Computed values

According to DFT (PBEsol), Be2Zn4S3Se3 (Cm) has an enthalpy of formation of -0.78 eV per atom. According to DFT-LDA, a two-dimensional structure of ZnGeBr6 (R3) (5L) (remark: doubtful) has an E_vac − E_CBM of 5.95 eV. According to PBE+D3(BJ), a sheet of SnMoS2Se2 (Pm) (1 layer) has an average nearest-neighbour interatomic distance of 2.493 angstrom, a distance between the outermost atomic planes of 3.301 angstrom, an a-axis length of 3.382 angstrom and a lattice parameter b of 6.355 angstrom. Experiment gives PbTiO3 (P4mm) a = 3.89, c = 4.13 Å (tetragonal perovskite, 300 K, diffraction). According to DFT (PBEsol), tetragonal PbTiO3 (P4mm) (remark: doubtful) has a length of lattice vector c of 4.236 angstrom. At the DFT (PBE) level, a thin (10-10)-oriented layer of SnAuY (approximately 8 Å thick) shows an electron work function of 4.48 eV. Experiment gives SiO2 (C2221) a volume of 15.08 Å³/atom (diffraction). At the MACE-MPA-0 (machine-learned potential) level, orthorhombic tridymite (silicon(IV) oxide) (C2221) shows a volume of 15.8 Å³ per atom. In experiments on SnSe (Pnma), the work function is 3.9 eV. According to r2SCAN+rVV10, the (110) surface of NaCl-type stannous selenide (10.5 Å thin film) has an electron work function of 4.15 eV. At the r2SCAN meta-GGA level, the (100) surface of TiZr2Hf3N6 (C2/m) (9.5 Å thin film) shows a DOS within ~0.2 eV of E_F of 0.433 states/eV per atom. According to DFT (PBEsol), a two-dimensional structure of Sb2Se2Te (R-3m) (1 ML) has a calculated bandgap energy of 0.79 eV. As measured, VOCl (Pmmn) has an ordered moment of 1.3 μB (for V, 2 K, neutron powder diffraction). At the DFT-LDA level, vanadium oxymonochloride (VOCl) (Pmmn) shows a DOS within ~0.2 eV of E_F of 0.894 states/eV per atom, a spin polarization near the Fermi level of 99.99 % and a largest on-site spin moment of 1.479 μB. At the DFT (PBE) level, the (11-20) surface of Al3PAs2 (P3m1) (5.9 Å film) shows a valence band maximum below the vacuum level of 5.50 eV. According to r2SCAN+rVV10, a neutral vacant In site (Va_In) (site 2 of 2) in Al2GaIn2P5 (Cm) (calculated in a cell of 30 atoms) (remark: doubtful: the moment doesn't fit the electron count, so bands are partly filled on this k-mesh) has a net spin magnetization integrated over the cell of 0.892 μB and a largest on-site spin moment of 0.326 μB. In experiments on GaP (F-43m), the surface energy is 2.6 J/m² (single crystal, (100) face, indentation bend fracture). At the DFT (PBE) level, the (0001) surface of gallium monophosphide (GaP) (R-3m) (12.9 Å thin film) shows a γ_surf of 1.39 J/m². At the DFT (PBE) level, the (001) surface of B1 scandium(III) nitride (13.5 Å thin film) shows an electron work function of 3.56 eV. According to r2SCAN meta-GGA, a substitutional Li impurity at the Cu site (Li_Cu) (site 5 of 6) in Al4Cu15 (P4/mmm) (6.67% Li-doped) has an a-axis length of 3.616 angstrom, a length of lattice vector c of 17.98 angstrom, a ⟨d⟩ from the doped site to its 12 NNs of 2.599 angstrom and a relative change in volume per atom of 0.567 %. According to revPBE+D3(BJ), a sheet of tetragonal BiOI (P4/nmm) (2 layers) has a valence band maximum below the vacuum level of 6.49 eV. At the MACE-MPA-0 (machine-learned potential) level, AlVScAs (Pmn21) shows a lowest q = 0 optical phonon frequency ν_opt (minus sign if imaginary) of 83.39 cm⁻¹. At the DFT (PBEsol) level, Al3Ga2InAsP5 (Cm) shows a low-frequency dielectric constant of 11.9. At the r2SCAN meta-GGA level, a neutral vacant Ta site (Va_Ta) in Co2IrTa (P4/mmm) (32-atom supercell, referenced to the pure elements) (remark: doubtful: it includes the strain energy of another functional's geometry) shows a defect formation energy of 4.70 eV. At the SevenNet-l3i5 (machine-learned potential) level, the (110) surface of Mo2W (I4/mmm) (11.1 Å thin film) shows a γ_surf of 2.85 J/m². At the PBE+SOC level, InGa5P3SbAs2 (Pm) shows a conduction-band effective mass of 0.06 m_e. At the DFT (PBE) level, Bi substituting for Ge (site 3 of 4) in SnSi3Ge4 (P3m1) (1 in 16) (remark: doubtful: it includes the strain energy of another functional's geometry) shows a substitution energy E_sub of 1.26 eV. According to DFT (PBE), a substitutional Sb impurity at the S site (Sb_S) (next to 1 Mg and 3 Zn) in Zn2Mg2S3Se (P3m1) (+1.6% biaxial strain in the (0001) plane (indexed on the ordered cell), 8.33% Sb doping) (remark: doubtful: the moment doesn't fit the electron count, so bands are partly filled on this k-mesh) has a net spin magnetization integrated over the cell of 0.556 μB and a largest on-site spin moment of 0.123 μB. At the r2SCAN meta-GGA level, a substitutional Mn impurity at the Mg site (Mn_Mg) (site 3 of 3) in ordered MgSe0.4Te0.6 (C2/m) (site fraction 1/15) shows a net spin magnetization integrated over the cell of 4.999 μB and a largest on-site spin moment of 4.429 μB.